TlScZrSe5 (space group Cmcm) by r²SCAN+rVV10 -> shear modulus μ 19 GPa, Young's modulus E 50 GPa
příbramite (CuSbSe$_2$) by DFT (r2SCAN) -> shear modulus μ 23 GPa, Young's modulus E 59 GPa [experimental value: Young's modulus = 53 GPa]
BaCu$_2$SnS$_4$ (space group Ama2) by r²SCAN+rVV10 -> shear modulus μ 27 GPa, Young's modulus E 70 GPa
Mn$_4$Al$_3$B$_2$ (space group Cmmm) by DFT (r2SCAN) -> shear modulus μ 96 GPa, Young's modulus E 221 GPa
anti-CdCl2-type Cs$_2$O (space group R-3m) by r²SCAN+rVV10 -> shear modulus μ 6 GPa, Young's modulus E 16 GPa
CaNi$_3$ZnAl (space group P-6m2) by DFT (LDA) -> shear modulus μ 69 GPa, Young's modulus E 176 GPa
Ca$_2$CrNbO$_6$ (space group P2$_1$/c) by r²SCAN+U -> shear modulus μ 104 GPa, Young's modulus E 262 GPa
TbDy2Pd (space group Pnma) by DFT-PBEsol -> shear modulus μ 19 GPa, Young's modulus E 50 GPa